First-principles data

Crystal, Symmetry, Case, Functional, Remark, Result, experiment
wurtzite-type Al₀.₆₇Sc₀.₃₃N with yttrium substituted on 16.7% of the cation sites, -, "stress-free, one quasi-random Al24Sc16Y8N48 cell", r2SCAN+rVV10, not checked against measurements, a 3.404 Å; c-axis lattice parameter 5.006 Å, -
rutile polymorph of TiO₂, -, "(001) film at +0.5% biaxial strain, space group P42/mnm, the ideal rutile cell's axes a ≤ b", LDA, not checked against measurements, lattice constant a 4.574 Å; unit-cell dimension b 4.574 Å; c-axis lattice constant 2.910 Å; V_cell/Z 30.44 Å3, -
wurtzite-type Al₀.₈₃Sc₀.₁₇N with yttrium substituted on 8.33% of the cation sites, -, "stress-free, one quasi-random Al36Sc8Y4N48 cell", r2SCAN+rVV10, not checked against measurements, a 3.245 Å; c-axis lattice parameter 5.033 Å, -
wurtzite-type AlN with erbium substituted on 16.7% of the cation sites, -, "stress-free, one quasi-random Al40Er8N48 cell", r2SCAN+rVV10, not checked against measurements, a 3.218 Å; c-axis lattice parameter 5.067 Å, -
wurtzite-structure GaN containing 8.33 at.% calcium and 8.33 at.% titanium relative to total cations, -, "(0001) film at -2% biaxial strain, one quasi-random Ga40Ca4Ti4N48 cell", r2SCAN+rVV10, not checked against measurements, a 3.174 Å; c-axis lattice parameter 5.277 Å, -
random fcc Ag₀.₉₁₇Zn₀.₀₈₃ solid solution, -, -, r²SCAN, -, "a 4.084 Å; mean d(Ag-Ag) 2.894 Å; average Ag-Zn bond length, d_avg 2.857 Å; mean d(Zn-Zn) 2.889 Å", -
Al-doped rutile TiO₂ with 2 Al replacing Ti and 1 O vacancy per 16 formula units, -, "lowest arrangement found, (101) film at -2% biaxial strain, space group P1, the ideal rutile cell's axes", GGA-PBEsol, not checked against measurements; the rutile cell can't hold a distortion that may lower it; for one orientation of the dopants, lattice constant a 4.533 Å; unit-cell dimension b 4.488 Å; c-axis lattice constant 2.948 Å; V_cell/Z 29.97 Å3; maximum deviation of the cell angles from 90° 1.8 deg, -
Be-substituted rocksalt MgO (1 Be_Mg per 16-f.u. cell), -, "(001) film clamped to the lattice of NbN, space group Cm, pseudocubic axes a ≤ b", GGA-PBEsol, not checked against measurements, lattice constant a 4.381 Å; unit-cell dimension b 4.381 Å; c-axis lattice constant 4.090 Å; V_cell/Z 19.63 Å3; maximum deviation of the cell angles from 90° 0.2 deg, -
SrCu, P6₃/mmc, -, r²SCAN, "without dispersion, so weakly bound layers or chains may lie too far apart", lattice constant a 4.295 Å; c-axis lattice parameter 15.625 Å, -
polar Pca2₁ phase of Hf₀.₅Zr₀.₅O₂ with 6.25 cat.% Ti, -, "stress-free, one quasi-random Hf15Zr15Ti2O64 cell", LDA, not checked against measurements, a 5.185 Å; cell length b 4.976 Å; c-axis lattice parameter 4.999 Å, -
AlN in the NaCl (B1) structure containing 12.5% magnesium and 12.5% tin on the metal sites, -, "stress-free, one quasi-random Al36Mg6Sn6N48 cell", LDA, not checked against measurements, a 4.126 Å, -
"polar orthorhombic (Pca21) HfO2 with Y on 12.5% of the cation sites and compensating vacancies on 3.12% of the O sites, with the dopants filling adjacent cation planes in turn, normal to the polar phase's c axis", -, "stress-free, Hf28Y4O62 cell", r2SCAN+rVV10, not checked against measurements; a more distorted form of the stress-free polar phase is lower, a 5.233 Å; cell length b 5.067 Å; c-axis lattice parameter 5.097 Å, -
rutile-type TiO₂ with 1 Nd on the Ti sublattice and 1 F on the O sublattice per 8-formula-unit cell, -, "lowest arrangement found, stress-free, space group P1, the ideal rutile cell's axes a ≤ b", GGA-PBEsol, not checked against measurements; the rutile cell is partly reconstructed, lattice constant a 4.920 Å; unit-cell dimension b 4.959 Å; c-axis lattice constant 2.959 Å; V_cell/Z 35.61 Å3; maximum deviation of the cell angles from 90° 9.4 deg, -
EuGe2-type calcium disilicide, -, -, GGA-PBEsol, -, lattice constant a 3.874 Å; c-axis lattice parameter 4.796 Å, "a = 3.85, c = 5.2 Å (diffraction)"
wurtzite-type AlN with gadolinium substituted on 8.33% of the cation sites, -, "(0001) film at +2% biaxial strain, one quasi-random Al44Gd4N48 cell", r2SCAN+rVV10, not checked against measurements, a 3.232 Å; c-axis lattice parameter 4.964 Å, -
layered hexagonal (held flat) GaN with Sc on 58.3% of the cation sites, -, "stress-free, one quasi-random Sc28Ga20N48 cell", r²SCAN, -, a 3.558 Å; c-axis lattice parameter 4.513 Å, -
"layered hexagonal phase of GaN with a dysprosium cation fraction of 8.33%, constrained to stay flat", -, "stress-free, one quasi-random Ga44Dy4N48 cell", r²SCAN, not checked against measurements, a 3.364 Å; c-axis lattice parameter 4.762 Å, -
O-doped rock-salt (Fm3̄m) Al₀.₇₅Sc₀.₂₅N with 12.5% O on the anion sublattice and 4.17% charge-compensating vacancies on the cation sublattice, -, "stress-free, one quasi-random Al34Sc12N42O6 cell", r2SCAN+rVV10, not checked against measurements, a 4.165 Å, -
wurtzite-type Al₀.₈₃Sc₀.₁₇N with yttrium substituted on 4.17% of the cation sites, -, "stress-free, one quasi-random Al38Sc8Y2N48 cell", r²SCAN, not checked against measurements, a 3.212 Å; c-axis lattice parameter 5.043 Å, -
wurtzite-structure ZnO containing 8.33 at.% lithium and 8.33 at.% scandium relative to total cations, -, "stress-free, one quasi-random Zn40Li4Sc4O48 cell", LDA, not checked against measurements, a 3.214 Å; c-axis lattice parameter 5.094 Å, -
rocksalt palladium hydride, -, -, GGA-PBEsol, the lattice has imaginary phonons at 295 K in one or more functionals, lattice constant a 4.072 Å, a = 4.085 Å (fcc)
Al-doped rutile TiO₂ with 2 Al replacing Ti and 1 O vacancy per 8 formula units, -, "lowest arrangement found, (110) film at +2% biaxial strain, space group Cm, the ideal rutile cell's axes a ≤ b", GGA-PBEsol, not checked against measurements, lattice constant a 4.563 Å; unit-cell dimension b 4.563 Å; c-axis lattice constant 3.007 Å; V_cell/Z 31.30 Å3; maximum deviation of the cell angles from 90° 0.5 deg, -
bulk fcc Ir, -, stress-free, r2SCAN+rVV10, not checked against measurements, lattice constant a 3.847 Å, -
layered hexagonal (held flat) GaN with B on 16.7% of the cation sites, -, "clamped to the wurtzite phase's (0001) plane at 0% biaxial strain, one quasi-random Ga40B8N48 cell", GGA-PBEsol, not checked against measurements, a 3.074 Å; c-axis lattice parameter 5.366 Å, -